DFT results

According to BEEF-vdW, CoMnTi2Sb2 in No. 160 has a cell volume per atom of 18.0 Å^3/atom.
At the PET-OMat-S (machine-learned potential) level, Ni2RhFe in No. 123 shows a cell volume per atom of 12.1 Å^3/atom.
According to GGA-PBEsol, TaMnIr2 in Pmmm (at 2 GPa) (remark: not the ground state) has a cell volume per atom of 14.1 Å^3/atom.
According to GGA-PBEsol, SnZnCu2S4 in No. 5 has a cell volume per atom of 19.4 Å^3/atom. In experiments on SnZnCu2S4 (I-4), the volume is 20.02 Å³/atom (293 K, diffraction).
According to GGA-PBEsol, PtPdSi2 in P21/m (-2% biaxial strain in the (100) plane) has a cell volume per atom of 14.5 Å^3/atom.
At the HSE06 hybrid DFT level, Mg2Pb4Se5Te in No. 164 shows a cell volume per atom of 27.3 Å^3/atom.
According to HSE06 hybrid DFT, TiC in No. 65 has a cell volume per atom of 10.5 Å^3/atom. Experiment gives TiC (Fm-3m) a volume of 10.13 Å³/atom (diffraction).
At the PET-OMat-S (machine-learned potential) level, fct PtFe (at 8 GPa) shows a cell volume per atom of 12.7 Å^3/atom. Experiment gives PtFe (P4/mmm) at ambient pressure a volume of 13.70 Å³/atom (diffraction).